Calculated properties

compound; symmetry; system; method; remark; result; expt.
LaRuGe; No. 129; -; v2-sregTM; -; DOS within ~0.4 eV of EF 0.707 states/eV per atom; -
B2 HfRh; -; -; DFT (PBEsol); -; average volume per atom 17 Å³/atom; volume 16.80 Å³/atom (diffraction)
Hf₄CN₂; No. 119; -; PET-MAD-S 1.6 (machine-learned potential); -; bulk modulus K 192 GPa; -
Co₄Ni₄N; No. 139; superlattice, 1/1 stacking; DFT (PBEsol); -; calculated band-gap energy 0.0 eV; -
Ni₄Si; No. 65; -; PET-OMat-S (machine-learned potential); -; heat of formation -0.2 eV/atom; -
Cu2Al3; P-3m1; -; DFT (PBEsol); -; calculated band-gap energy 0.0 eV; -
Y2Pt4PbGe; P-6m2; 2 + 2 superlattice; DFT (PBEsol); -; average volume per atom 19 Å³/atom; -
BaAu₂Ga₂; No. 129; -; MACE-MPA-0 (machine-learned potential); -; "elastic tensor component C44 24.05 GPa; Poisson's ratio (Hill) 0.333; vL (polycrystal) 2.974 km s⁻¹; S-wave velocity of the polycrystalline material 1.488 km s⁻¹; Debye temperature (elastic) 173.1 K"; -
Fe₂Co₄AlGa; No. 123; superlattice, 1/1 stacking; DFT (PBEsol); -; total magnetic moment per atom 1.2 μ_B/atom; -
MnVRh2; P4/mmm; 2 + 2 superlattice; hybrid DFT (HSE06); "not the ground state; doubtful: it includes the strain energy of another functional's geometry"; heat of formation -0.3 eV/atom; -
MgAl2Se2S2; C2; 1 + 1 superlattice; v2-sregTM; -; directionally averaged hole effective mass (harmonic mean) 1.255 m₀; -
HfTiInAl; No. 99; -; HSE12s+SOC; -; average volume per atom 19 Å³/atom; -